Computed values

At the PET-OMat-S (machine-learned potential) level, Fe2CoGe (P4/mmm) (-0.5% biaxial strain in the (100) plane) shows a strain energy of 0.266 meV/atom and an average in-plane normal stress (+ tensile, − compressive) of -0.719 GPa.
According to LDA, CuHg2TlTe4 (Cm) has a theoretical E_gap of 0.00 eV.
According to B3PW91, NiAs-type BaO (P63/mmc) (+2% equibiaxial strain in (10-10)) has a theoretical E_gap of 4.19 eV. Measurements on unstrained BaO (rocksalt, Fm-3m) find a band gap of 4.0 eV.
At the r2SCAN+rVV10 level, Hg2Br3I (Cm) shows a theoretical min. direct gap of 2.002 eV.
At the LDA level, Na2CdSnS4 (I-4) (remark: doubtful: it includes the strain energy of another functional's geometry) shows a ΔHf of -0.84 eV atom⁻¹.
According to LDA, Ga2Al3P5 (I-4m2) (on the lattice of Ga2Al3As5) has a theoretical E_gap of 1.35 eV.
According to MACE-MPA-0 (machine-learned potential), Ag4Ni (Fmmm) has a volume of 16.6 Å3/atom.
According to SCAN, CsRbMg2P2 (P4mm) has a theoretical min. direct gap of 1.992 eV.
According to PBEsol+DMFT, Rb3Cr3Se5S (Cm) has a maximum dynamically screened moment of a d shell in the paramagnetic state of 3.252 Bohr magnetons and a largest instantaneous d-shell magnetic moment of 3.444 Bohr magnetons.
At the BEEF-vdW level, anti-CdI2-type Ti2O (+4.5% shear deformation between [11-20] and [1-100]) (remark: without LO-TO splitting) shows an ω_max(Γ) of 483 1/cm.
At the GFN1-xTB (tight binding) level, GeC (R3m) shows a volume of 12.4 Å3/atom.
According to LAK, 3C-SiC has a volume of 10.4 Å3/atom. Experiment gives it a volume of 10.35 Å³/atom (diffraction).